Crystal & Symmetry & System & Method & Remark & Volume [Å^3/atom] & experiment \\
\hline
MgPt$_{5}$Pd$_{2}$ & #139 & - & r2SCAN meta-GGA & - & 15.1 & - \\
HgCd3S4 & R3m & - & PET-MAD-S 1.6 (machine-learned potential) & - & 25.6 & - \\
PbCd$_{2}$HgSe$_{4}$ & #39 & - & r2SCAN meta-GGA & - & 31.6 & - \\
Mg$_{5}$CrNi$_{2}$O$_{8}$ & #123 & - & DFT (PBEsol) & - & 9.3 & - \\
Y$_{2}$ZrO$_{3}$ & #164 & - & DFT (PBEsol) & - & 12.8 & - \\
C$_{6}$H$_{10}$ClNPbS$_{2}$ & #2 & - & r2SCAN+D3(BJ) & - & 11.6 & - \\
Ti$_{5}$MnRh$_{4}$ & #123 & - & r2SCAN meta-GGA & - & 14.4 & - \\
TaW$_{4}$Cr$_{4}$ & #139 & at a pressure of 3 GPa & HSE06 hybrid DFT & - & 14.0 & - \\
PtHfMoS$_{6}$ & #156 & - & rev-vdW-DF2 & - & 19.4 & - \\
Ba2Sc2O5 & Pbam & at 8 GPa & PET-OMat-S (machine-learned potential) & - & 15.0 & - \\
Ge$_{2}$HgS$_{2}$Te & #164 & at a pressure of 4.5 GPa & TM & - & 20.4 & - \\
Sc2Ge2Te7 & C2/m & - & DFT (PBEsol) & - & 33.2 & - \\
Se & #221 & - & DFT (PBEsol) & - & 21.6 & Se (P21/c): volume = 29.81 Å³/atom (299 K, diffraction) \\
FePdPtAu$_{5}$ & #25 & - & EAM (force field) & not the ground state & 15.7 & - \\
CrMoPt$_{2}$Ni$_{12}$ & #65 & - & MACE-MPA-0 (machine-learned potential) & - & 12.0 & - \\
Mn$_{2}$Fe$_{3}$Al$_{4}$ & #164 & at a pressure of 8 GPa & DFT-LDA & - & 10.9 & - \\